When Fe7(AsO4)6 (P-1) is calculated with r2SCAN+U, the maximum local magnetic moment is 3.95 μ_B, the net magnetization is 0.00 T and the ferromagnetic stabilization energy relative to the lowest competing magnetic order is -22 meV per magnetic atom.
When monoclinic Fe3(HPO4)(H2PO4)(OH)6 (No. 8) is calculated with r2SCAN+U+rVV10, the maximum local magnetic moment is 4.04 μ_B, the net magnetization is 0.00 T and the ferromagnetic stabilization energy relative to the lowest competing magnetic order is -89.6 meV per magnetic atom.
We ran DFT (r2SCAN) on monoclinic K3Zn2Fe2S6 (No. 12) and found that its maximum local magnetic moment is 3.48 μ_B, its net magnetization is 0.00 T and its ferromagnetic stabilization energy relative to the lowest competing magnetic order is -13 meV per magnetic atom.
We ran DFT (r2SCAN) on orthorhombic RbFeTi3O8 (No. 38) and found that its maximum local magnetic moment is 3.75 μ_B, its net magnetization is 0.00 T and its ferromagnetic stabilization energy relative to the lowest competing magnetic order is -132 meV per magnetic atom.
When trigonal U9C3P2S4 (No. 157) is calculated with DFT (r2SCAN) (remark: the magnetic order is undecided), the maximum local magnetic moment is 2.09 μ_B, the net magnetization is 0.23 T, the magnitude of the spin polarization at the Fermi level is 10 % and the ferromagnetic stabilization energy relative to the lowest competing magnetic order is -17 meV per magnetic atom.
When K2Lu2MnO5 (R3m) is calculated with DFT (r2SCAN), the maximum local magnetic moment is 3.92 μ_B, the net magnetization is 0.00 T and the ferromagnetic stabilization energy relative to the lowest competing magnetic order is -182 meV per magnetic atom.
We ran r2SCAN+rVV10 on trigonal Hg3MnS2F6 (No. 164) (remark: the magnetic order is undecided) and found that its maximum local magnetic moment is 2.44 μ_B, its net magnetization is 0.00 T and its ferromagnetic stabilization energy relative to the lowest competing magnetic order is 0.0 meV per magnetic atom.
When FeF3 (Pnma) is calculated with r2SCAN+U, the maximum local magnetic moment is 4.08 μ_B, the net magnetization is 0.00 T and the ferromagnetic stabilization energy relative to the lowest competing magnetic order is -141 meV per magnetic atom. In experiments on FeF3 (R-3c), the saturation magnetisation is 0.004 T (300 K). In experiments on FeF3 (pyrochlore, Fd-3m), the ordered moment is 3.32 μB (for Fe, neutron diffraction).
When triclinic Sc4Fe2AlSi3 (No. 2) is calculated with DFT (r2SCAN), the maximum local magnetic moment is 2.11 μ_B, the net magnetization is 0.00 T, the magnitude of the spin polarization at the Fermi level is 2 % and the ferromagnetic stabilization energy relative to the lowest competing magnetic order is -42 meV per magnetic atom.
When orthorhombic RaPdF4 (No. 36) is calculated with DFT (r2SCAN), the maximum local magnetic moment is 1.30 μ_B, the net magnetization is 0.00 T and the ferromagnetic stabilization energy relative to the lowest competing magnetic order is -160 meV per magnetic atom.
When hexagonal CsMo3S6 (No. 189) is calculated with r2SCAN+rVV10 (remark: the magnetic order is undecided), the maximum local magnetic moment is 0.21 μ_B, the net magnetization is 0.05 T, the magnitude of the spin polarization at the Fermi level is 68 % and the ferromagnetic stabilization energy relative to the lowest competing magnetic order is 0.0 meV per magnetic atom.
When tetragonal Cu3(NH3)4Br4 (No. 87) is calculated with hybrid DFT (HSE06), the maximum local magnetic moment is 0.69 μ_B, the net magnetization is 0.00 T and the ferromagnetic stabilization energy relative to the lowest competing magnetic order is 0.0 meV per magnetic atom.
When Lu4Cu3ZnO12 (Pm) is calculated with DFT (r2SCAN) (remark: the magnetic order is undecided), the maximum local magnetic moment is 0.18 μ_B, the net magnetization is 0.05 T, the magnitude of the spin polarization at the Fermi level is 3 % and the ferromagnetic stabilization energy relative to the lowest competing magnetic order is 0.0 meV per magnetic atom.
When cubic Lu6Co23 (No. 225) is calculated with DFT (r2SCAN), the maximum local magnetic moment is 2.12 μ_B, the net magnetization is 1.00 T, the magnitude of the spin polarization at the Fermi level is 56 % and the ferromagnetic stabilization energy relative to the lowest competing magnetic order is 48 meV per magnetic atom.
When monoclinic barium monoferrite (BaFe2O4) (No. 5) is calculated with DFT (PBE), the maximum local magnetic moment is 3.17 μ_B, the net magnetization is 0.00 T and the ferromagnetic stabilization energy relative to the lowest competing magnetic order is -656 meV per magnetic atom. Experimentally, BaFe2O4 (gamma, stuffed tridymite, orthorhombic Cmc2_1, Cmc21) has an ordered moment of 3.74 μB (for Fe, 300 K, neutron powder diffraction).
When LaNiO3 (Pnma) is calculated with r2SCAN+U, the maximum local magnetic moment is 1.19 μ_B, the net magnetization is 0.20 T, the magnitude of the spin polarization at the Fermi level is 100 % and the ferromagnetic stabilization energy relative to the lowest competing magnetic order is 25 meV per magnetic atom.